{"formula": "Cs3Ag2AuBi2", "sg": "C2/m", "xc": "DFT (r2SCAN)", "volume [Å³ per atom]": 38.8}
{"formula": "wurtzite mercury(II) selenide", "lab value": "HgSe (F-43m): shear modulus = 14.8 GPa (isotropic average of measured elastic constants)", "xc": "r2SCAN+rVV10", "shear modulus [GPa]": 12, "Young's modulus [GPa]": 34}
{"formula": "ZnFe2F8", "sg": "P-4", "xc": "r2SCAN+U", "energy of formation [eV per atom]": -2.57}
{"formula": "MnZn2As2", "sg": "P4_2/nmc, no. 137", "xc": "DFT (r2SCAN)", "energy of formation [eV per atom]": -0.27}
{"formula": "diboron trioxide (B2O3)", "sg": "Cmc2_1, no. 36", "lab value": "B2O3 (phase not stated): cohesive energy = 3145.7 kJ/mol (298 K, enthalpy of atomisation at 298.15 K)", "xc": "AFQMC on cohesion (with the RPA's size correction)", "cohesive energy by AFQMC [eV per atom]": 6.62, "share of the cohesive energy that comes from correlation [%]": 28}
{"formula": "clinopyroxene NaTiSi2O6", "xc": "DFT (r2SCAN)", "remark": "the magnetic order is undecided", "net moment [μB per atom]": 0.10}
{"formula": "Mo3N4", "sg": "P-31m, no. 162", "xc": "DFT (r2SCAN)", "density [g/cm³]": 7.61, "cohesive energy [eV/atom]": 5.69, "states at Fermi level [per eV per atom]": 0.22}
{"formula": "IrI2Br2", "sg": "P-1", "xc": "r2SCAN+rVV10", "energy of formation [eV per atom]": -0.22}
{"formula": "K5AgS2 (001)", "sg": "I4/mcm, no. 140", "xc": "DFT (r2SCAN)", "remark": "may be polar", "surface energy [J/m²]": 0.26}
{"formula": "LaCu2O4", "sg": "C2/c, no. 15", "xc": "DFT (r2SCAN)", "bulk modulus [GPa]": 158}
{"formula": "AgMoPO4F2", "sg": "P-1, no. 2", "xc": "r2SCAN+U", "largest atomic moment [μB]": 1.13, "magnetisation [T]": 0.00, "size of the spin polarisation at Fermi level [%]": 0.00, "lead of parallel spins over the best other order [meV per magnetic atom]": -6}
{"formula": "Na5V3F14", "sg": "P4/mnc", "xc": "r2SCAN+U", "density [g/cm³]": 3.23, "energy above competing phases [meV/atom]": 10}
{"formula": "Th5AuSiAs3 (105)", "sg": "Imm2, no. 44", "xc": "r2SCAN+rVV10", "surface energy [J/m²]": 1.10}
{"formula": "CrReF7", "sg": "C222_1, no. 20", "xc": "r2SCAN+U+rVV10", "density [g/cm³]": 5.78}
{"formula": "orthorhombic magnesium tin nitride (320)", "xc": "DFT (r2SCAN)", "remark": "may be polar", "surface energy [J/m²]": 1.88}
{"formula": "Co2RuSb4", "sg": "P2_1/c, no. 14", "xc": "r2SCAN+rVV10", "energy of formation [eV per atom]": -0.10}
{"formula": "KSb", "sg": "P21/c", "case": "(001) surface", "xc": "r2SCAN+rVV10", "surface energy [J/m²]": 0.27}
{"formula": "RhGa3P2", "sg": "Cm", "xc": "r2SCAN+rVV10", "net moment [μB per atom]": 0.00}
{"formula": "YPSe3", "sg": "Pc, no. 7", "xc": "r2SCAN+rVV10", "volume [Å³ per atom]": 25.0}
{"formula": "Cu8GeSi3O16", "sg": "C222, no. 21", "case": "u: 10.3, double counting: following, bands: r2scan, kelvin: 600", "xc": "r2SCAN+DMFT at 600 K with U = 10.3 eV, paramagnetic", "paramagnet's largest lasting local moment along one axis by DMFT [μB]": 0.87, "largest instantaneous local moment along one axis by DMFT [μB]": 0.94}
{"formula": "Ag2Zn2SiO5", "sg": "Pc", "xc": "DFT (r2SCAN)", "density [g/cm³]": 5.95, "energy above competing phases [meV/atom]": 35, "cohesive energy [eV/atom]": 4.35}
{"formula": "CmPS3", "sg": "P2_1/c, no. 14", "xc": "r2SCAN+rVV10", "largest atomic moment [μB]": 6.75, "magnetisation [T]": 0.80, "lead of parallel spins over the best other order [meV per magnetic atom]": 0.8}
{"formula": "strontium carbonate (SrCO3)", "sg": "P6_2, no. 171", "case": "(10-10) face", "xc": "DFT (r2SCAN)", "remark": "perhaps lowered by a distortion", "surface energy [J/m²]": 0.08}
{"formula": "Zr3Bi5", "sg": "P6/mmm, no. 191", "case": "treated as non-magnetic", "xc": "r2SCAN+rVV10", "energy of formation [eV per atom]": -0.13}
{"formula": "Ta4Mn5CoAl2", "sg": "C2/m, no. 12", "xc": "r2SCAN, by a search for non-collinear orders", "net moment with spins free to turn [μB per formula unit]": 3.13}
{"formula": "InMo3N5", "sg": "C2/m, no. 12", "xc": "DFT (r2SCAN)", "largest atomic moment [μB]": 1.18, "magnetisation [T]": 0.00, "size of the spin polarisation at Fermi level [%]": 0.00, "lead of parallel spins over the best other order [meV per magnetic atom]": -125}
{"formula": "Ag2Be2SnS5", "sg": "P1, no. 1", "xc": "r2SCAN+rVV10", "density [g/cm³]": 4.39, "energy above competing phases [meV/atom]": 53, "cohesive energy [eV/atom]": 3.94}
{"formula": "ZrRuO4", "sg": "P2_12_12, no. 18", "xc": "DFT (r2SCAN)", "volume [Å³ per atom]": 11.6}
{"formula": "Ba2ZnMoO6", "sg": "Pmc2_1, no. 26", "xc": "DD-r2SCANH with spin-orbit coupling", "calculated band gap [eV]": 4.03}
{"formula": "Cu3PtO4", "sg": "Pmna", "xc": "r2SCAN+U+rVV10", "density [g/cm³]": 8.35}
{"formula": "Sc2FeRh (310)", "sg": "Fm-3m, no. 225", "xc": "DFT (r2SCAN)", "surface energy [J/m²]": 1.70}
{"formula": "YInW2N6", "sg": "C2/c, no. 15", "xc": "DFT (r2SCAN)", "density [g/cm³]": 7.09, "energy above competing phases [meV/atom]": 102, "cohesive energy [eV/atom]": 5.79}